compound; space group; case; functional; result; experimental value
TaWMo₂Co₁₂; #187; (0001) plane strained biaxially by -2%; DFT-PBEsol; net spin moment 0.1 μ_B/atom; -
Ni₃AuSn₂; #194; -; DFT-PBEsol; V/N 16 Å3/atom; -
K₄CdAsP; #160; -; DFT-r2SCAN; electron band mass 0.27 m_0; -
SrCuAs; #109; -; TASK; calculated bandgap energy 0.5 eV; -
Ba₆Ni₅O₁₅; #155; pressurized to 3 GPa; DFT-HSE06; max. atomic spin moment m_s 1.695 Bohr magnetons; -
TiGeSe; #129; uniaxial [100] strain of +1%; DFT-PBEsol; V/N 17 Å3/atom; -
Ta₇Cu₆; #166; (0001) plane strained biaxially by +1.5%; DFT-r2SCAN; "near-Fermi-level density of states (DOS, window half-width ≈ 0.4 eV) 0.729 states/eV per atom; E_strain 7.116 meV atom⁻¹; mean in-plane stress σ_∥ (positive = tensile) 5.256 GPa"; -
Mg₂Fe₃Ga; #166; -; MS-PBEl; V/N 15 Å3/atom; -
C₉H₈ClNO₃; #2; pressurized to 3 GPa; HSE06+D3; V/N 9 Å3/atom; C9H8ClNO3 (P-1) at ambient pressure: volume 10.76 Å³/atom (120 K, diffraction)
Nb8Ni3Ru; C2/m; -; MS-PBEl; calculated bandgap energy 0.0 eV; -
Tl₂CaPbBr₆; #225; -; DFT-r2SCAN; formation energy -1.4 eV per atom; -
Hf₃W; #71; same cell size and shape as Ta₃W; TPSS; "near-Fermi-level density of states (DOS, window half-width ≈ 0.2 eV) 1.068 states/eV per atom; mean magnitude of the group velocity on the Fermi surface 4.102 10⁵ m/s"; -